Calculated properties

[optB86b-vdW] NiCo [Pm-3m, cubic]: net magnetization = 1.13 Bohr magnetons per atom; vs measured: NiCo (alloy, Fm-3m): saturation moment per atom 1.235 μB (magnetic induction)
[r2SCAN] Fe3CrV4 [P4/mmm, tetragonal] (remark: doubtful): net magnetization = 0.28 Bohr magnetons per atom
[PBEsol] Cu2Co20FeMn [Amm2, orthorhombic] (remark: doubtful): net magnetization = 1.24 Bohr magnetons per atom
[MGGAC] CrCsTe2 [R3m, rhombohedral], pressure: 0.5 GPa: net magnetization = 0.75 Bohr magnetons per atom